DFT results

Within PET-MAD-S 1.6 (machine-learned potential), LuAgS2 (R-3m) is found to have an energy of formation of -1.54 eV/atom.
Ba (Im-3m) was studied in r2SCAN+D4, where its elastic constant C44 equals 9.47 GPa, its Poisson's ratio (Hill average) equals 0.210, its longitudinal speed of sound in a polycrystal equals 2.193 km/s, its transverse speed of sound in a polycrystal equals 1.329 km/s and its elastic Debye temperature equals 108.9 K. Experiment gives it a C44 of 9.5 GPa (300 K, inelastic neutron scattering), a Poisson's ratio of 0.28 (A2, 298 K), a longitudinal speed of sound of 2080 m/s, or 2.08 km/s (bcc, 293 K), a transverse speed of sound of 1160 m/s, or 1.16 km/s (W type (bcc)) and a Debye temperature of 110 K (low temperature).
Within LDA, In2PSb (P-4m2) is found to have a lowest optical phonon at the zone centre (negative if imaginary) of 48.12 cm⁻¹.
Within HSE06, CrNaK3Cl6 (R-3m) (at 2 GPa) is found to have a largest spin moment on one atom of 3.749 μB.
Ga3InSe4 (Cm) (+1.6% biaxial strain in the (100) plane) was studied in rev-vdW-DF2, where its volume equals 26.7 Å³/atom.
ZnMg2O3 (P-3m1) (+1% uniaxial strain along [0001]) was studied in PBE, where its lattice constant a equals 3.022 Å, its lattice constant c equals 7.469 Å, its density equals 4.553 g/cm³, its mean distance to the nearest neighbour equals 2.132 Å, its shortest distance from Mg to its first shell of neighbours equals 2.120 Å and its longest distance from Mg to its first shell of neighbours equals 2.138 Å.
Within r²SCAN, Mo4SrBa3O16 (P1) (+1.5% biaxial strain in the (010) plane) is found to have a volume of 16.5 Å³/atom.
VTi4N5 (R-3m) (+1.5% biaxial strain in the (11-20) plane) was studied in PBEsol, where its density of states within about 0.2 eV of the Fermi level equals 0.466 states/eV per atom, its energy relative to the unstrained cell equals 7.732 meV/atom and its mean in-plane stress, positive in tension equals 8.989 GPa.
Within LDA, Pd2Ge (P63/mmc) is found to have a density of states within about 0.2 eV of the Fermi level of 0.578 states/eV per atom.
Within PBE, SnSi2O6 (C222) (remark: doubtful) is found to have a hole mass (harmonic mean over directions) of 1.959 m_e.
ZnCdMgO3 (P3m1) (+1% biaxial strain in the (0001) plane) was studied in MACE-MPA-0 (machine-learned potential) (remark: without LO-TO splitting), where its top optical phonon equals 558 cm-1.
BaCaF4 (P4/mmm) (on the lattice of BaSrF4) was studied in PBE, where its theoretical band gap equals 6.05 eV.